Computed values

| crystal | space group | system | functional | result | measured |
|---|---|---|---|---|---|
| Cd<sub>2</sub>Mg<sub>2</sub>S<sub>3</sub>Se | Cmmm | ε<sub>biax</sub> = -2% in the (010) plane | HSE03 | calculated smallest direct gap 0.874 eV | - |
| HfPbO<sub>2</sub>S | P4/mmm | at 6 GPa | HSE06@PBE | calculated band gap 2.00 eV | - |
| ferroelectric LiNbO3 | R3c | - | WC | calculated band gap 3.46 eV | band gap 4.09 eV (UV absorption edge) |
| Al<sub>2</sub>Ca<sub>3</sub>N<sub>4</sub> | C2/c | +2% strain along [001], no Poisson relaxation | GGA-PBE | calculated smallest direct gap 2.615 eV | - |